DFT results

[HSE] orthorhombic LaCoPdP2 in Cmme, point defect Pt_{Pd}, 1 in 6: near-Fermi-level density of states (DOS, window half-width ≈ 0.4 eV) = 0.303 states/eV per atom
[r2SCAN+D3(BJ)] orthorhombic Hf3ZrRu4 in Pmmm, neutral point defect V_{Hf} (site 1 of 2), 32-atom cell: near-Fermi-level density of states (DOS, window half-width ≈ 0.4 eV) = 0.278 states/eV per atom
[r²SCAN] rhombohedral Mg3MoO6 in R3, point defect Au_{Mg} (site 2 of 3), 8.33% Au: net magnetic moment of the simulation cell (spin only) = 1 μB, maximum spin magnetic moment on a single atom = 0.462 μB
[MACE-MPA-0 (machine-learned potential)] Y2Pd6Sb3 in P-62m: incompressibility = 77 GPa
[r²SCAN] Ag5Cu6Al in Cm: lattice constant a = 13.79 angstrom, lattice parameter b = 2.781 angstrom, unit-cell parameter c = 10.21 angstrom
[r2SCAN+D3(BJ)-ATM] monoclinic Ca4LaB3O10 in Cm, point defect Cl_{O} (site 2 of 6), 1 in 20: substitution energy E_sub = 5.0 eV
[GGA-PBEsol] cubic MgTaIrZn in F-43m, (110)-oriented surface, 17.7 Å film: surface energy σ = 1.9 J/m^2
[MACE-MPA-0 (machine-learned potential)] trigonal TaNb2WCo8 in P3m1, point defect Zr_{Nb} (next to 12 Co, 1 Nb and 3 W), 1 in 6: substitution energy E_sub = -0.2 eV
[DFT-LDA] orthorhombic PtAu in Cmmm, (100)-oriented surface, 6.9 Å film: near-Fermi-level density of states (DOS, window half-width ≈ 0.2 eV) = 0.900 states/eV per atom
[r²SCAN] Cs2CO3 in P21/c, P substituting for O (site 1 of 3), 1 in 12: net magnetic moment of the simulation cell (spin only) = 1 μB, maximum spin magnetic moment on a single atom = 0.196 μB
[GGA-PBEsol] rhombohedral SrBi2TiO6 in R3: incompressibility = 88 GPa
[mBEEF] orthorhombic NbWRh2Ni4 in Cmmm (remark: doubtful: it includes the strain energy of another functional's geometry): mixing enthalpy with respect to P4/mmm WRhNi2 and P4/mmm NbRhNi2 = 6.840 meV per atom
[DFT-LDA] tetragonal MgCd2ZnTe4 in P-42m (remark: doubtful: it includes the strain energy of another functional's geometry): formation enthalpy = -0.5 eV per atom
[SG4] tetragonal Pt5Pd3 in P4/mmm, neutral point defect V_{Pd} (site 2 of 2), 32-atom cell: near-Fermi-level density of states (DOS, window half-width ≈ 0.4 eV) = 1.537 states/eV per atom
[r²SCAN] rhombohedral Hf2S3 in R-3: near-Fermi-level density of states (DOS, window half-width ≈ 0.2 eV) = 0.346 states/eV per atom
[MACE-MPA-0 (machine-learned potential)] rhombohedral SrLaScSnO6 in R3: volume = 14 Å³/atom
[MS0] Mg2AgAuO4 in Cmmm: volume = 12 Å³/atom
[r²SCAN] orthorhombic VMoC in Pca21, point defect B_{C}, 1 in 8: substitution energy E_sub = 0.5 eV
[r²SCAN] trigonal HfZr4MoN6 in P3m1, point defect C_{N} (site 4 of 6), 1 in 24: substitution energy E_sub = 1.9 eV
[GGA-PBEsol] rhombohedral MnCo3 in R-3m (remark: doubtful): volume = 10 Å³/atom
[r²SCAN] monoclinic AuO in C2/c, (001)-oriented surface, 10.2 Å film: surface energy σ = 1.2 J/m^2
[HSE] zircon-type scandium vanadate in I41/amd, point defect W_{V}, 1 in 6 (remark: doubtful: it includes the strain energy of another functional's geometry): substitution energy E_sub = 3.3 eV
[r2SCAN+SOC] rhombohedral Ba2MgAu6Si in R-3m, (11-20)-oriented surface, 10.1 Å film: calculated energy band gap = 0.0 eV
[HISS] rhombohedral NbMo7 in R-3m, point defect Ta_{Nb}, 1 in 4: near-Fermi-level density of states (DOS, window half-width ≈ 0.4 eV) = 0.371 states/eV per atom
[r²SCAN] PbSnS2 in C2/m, neutral Pb-on-S antisite (site 4 of 4), 48-atom cell (remark: doubtful: the cells may differ in a second way, such as a distortion that only some of them made, so their differences needn't come from the stated change): calculated energy gap between occupied and unoccupied states = 0.000 eV
[GGA-PBEsol] RbHg2InTe4 in I222: formation enthalpy = -0.4 eV per atom
[GGA-PBEsol] orthorhombic LaAl in Cmcm, point defect Sn_{Al} (10-fold site), 1 in 16: near-Fermi-level density of states (DOS, window half-width ≈ 0.4 eV) = 0.729 states/eV per atom
[GGA-PBEsol] hexagonal CsVCl3 in P63/mmc (remark: not the ground state): volume = 26 Å³/atom; vs measured: volume 27.28 Å³/atom (diffraction)
[PET-MAD-S 1.6 (machine-learned potential)] In3Al2N4As in R3m (remark: without LO-TO splitting): ω_max(Γ) = 760 1/cm
[r2SCAN+rVV10] orthorhombic LaNiAu2 in Cmcm, (001)-oriented surface, 3.7 Å film: near-Fermi-level density of states (DOS, window half-width ≈ 0.2 eV) = 0.628 states/eV per atom
[PBEsol+SOC] cubic Ti3Sn in Pm-3m: near-Fermi-level density of states (DOS, window half-width ≈ 0.4 eV) = 1.465 states/eV per atom
[MACE-MPA-0 (machine-learned potential)] CrRu5 in Amm2: incompressibility = 321 GPa